Calculated properties

| formula | space group | case | theory | remark | result | experiment |
|---|---|---|---|---|---|---|
| In$_2$TeSe | P4/mmm | - | LDA | - | density of states within about 0.4 eV of the Fermi energy 0.446 states/eV per atom | - |
| Mo$_3$WN$_4$ | P$\bar{3}$m1 | - | PBE | - | density of states within about 0.4 eV of the Fermi energy 0.413 states/eV per atom | - |
| NbHfS$_4$ | P2/m | ultrathin sheet, 2-layer-thick film | PBEsol | doubtful | density of states within about 0.2 eV of the Fermi energy 0.406 states/eV per atom | - |
| WC-type NbN | P-6m2 | - | MACE-MPA-0 (machine-learned potential) | - | volume 10.9 Å³ per atom | volume 10.44 Å³/atom (diffraction) |
| ZrPCl | P3m1 | neutral vacancy on the Cl sublattice (VCl), biaxially strained by +2.4% in the (0001) plane, cell of 27 atoms | optB88-vdW | doubtful: the moment doesn't fit the electron count, so bands are partly filled on this k-mesh | net spin magnetization integrated over the cell 0.852 μB; maximum atom-resolved spin moment 0.078 μB | - |
| 3C-silicon carbide | F$\bar{4}$3m | (110) surface, H-passivated thin film, t = 13.9 Å | MACE-MPA-0 (machine-learned potential) | - | surface formation energy with respect to the bulk and H$_2$ molecules -0.393 J/m² | - |
| Ge7C | P-43m | neutral C vacancy, 32-atom cell | PBE+D3(BJ) | - | density of states within about 0.4 eV of the Fermi energy 0.299 states/eV per atom | - |
| Zn5S3Se2 | R3m | (11-20) surface, 3.9 Å film | PBEsol | - | ionisation energy 6.02 eV | - |